Computed values

When MgNi2Bi4 in Cmcm is calculated with r2SCAN+rVV10, the K0 is 42 GPa. We ran r2SCAN on Ca7TiRu16O48 in P31m and found that its K0 is 107 GPa. When NbVP in Pnma is calculated with r2SCAN+rVV10, the K0 is 231 GPa. We ran r2SCAN+rVV10 on PbSi7 in P-43m and found that its K0 is 84 GPa. We ran r2SCAN+U on brannerite-type ZnV2O6 and found that its K0 is 63 GPa. Measurements on it find a bulk modulus of 129 GPa (monoclinic ambient phase, 300 K, high-pressure synchrotron powder XRD). When α-quartz GeO2 in P3121 is calculated with r2SCAN, the K0 is 41 GPa. Measurements on it find a bulk modulus of 35 GPa (quartz). We ran r2SCAN+rVV10 on K4Na4W7MoO24 in P4mm and found that its K0 is 216 GPa. When Fe3Co3Si2 in Pmmm is calculated with r2SCAN, the K0 is 226 GPa. We ran r2SCAN+rVV10 on LaNiSn in Pnma and found that its K0 is 74 GPa. When Tb2Co2Al in Immm is calculated with r2SCAN, the K0 is 84 GPa. When CrB-type YbSi is calculated with r2SCAN, the K0 is 68 GPa. We ran r2SCAN on Li2TaNbO6 in R3 and found that its K0 is 125 GPa. We ran r2SCAN on CaB4 in Pnma and found that its K0 is 153 GPa. When NiSb2O4 in P42/mbc is calculated with r2SCAN+U, the K0 is 65 GPa. We ran r2SCAN+U+rVV10 on Sr2CuTeO6 in I4/m and found that its K0 is 140 GPa. We ran r2SCAN on Mg8V5O16 in P-1 and found that its K0 is 151 GPa. When RhAs in Pnma is calculated with r2SCAN, the K0 is 172 GPa. We ran r2SCAN+rVV10 on KLaTe2 in R-3m and found that its K0 is 29 GPa. We ran r2SCAN+rVV10 on CsCu3O2 in P-3m1 and found that its K0 is 24 GPa. We ran r2SCAN on BaGa(BO3)F2 in P63/m and found that its K0 is 76 GPa. When LaPtO3 in P21/c is calculated with r2SCAN, the K0 is 153 GPa. When cadmium ferrite (CdFe2O4) is calculated with r2SCAN+U, the K0 is 170 GPa. We ran r2SCAN on CaPt6Ga4 in P-6m2 and found that its K0 is 171 GPa. We ran r2SCAN on CuSbAs2 in P21/c and found that its K0 is 65 GPa. When La3Pd2Al9 in Immm is calculated with r2SCAN, the K0 is 80 GPa. When Ta5GaGe2 in I4/mcm is calculated with r2SCAN, the K0 is 206 GPa. When As8Te3 in R-3m is calculated with r2SCAN+rVV10, the K0 is 41 GPa. We ran r2SCAN on MgHf4N5 in C2/m and found that its K0 is 253 GPa. We ran r2SCAN+rVV10 on EuZn2Sb2 in P-3m1 and found that its K0 is 52 GPa. When Hf6Zr3N in R-3m is calculated with r2SCAN+rVV10, the K0 is 120 GPa. When Cu7NiCr8O32 in P-1 is calculated with r2SCAN+U, the K0 is 85 GPa. We ran r2SCAN on LuInO3 in Ibca and found that its K0 is 165 GPa.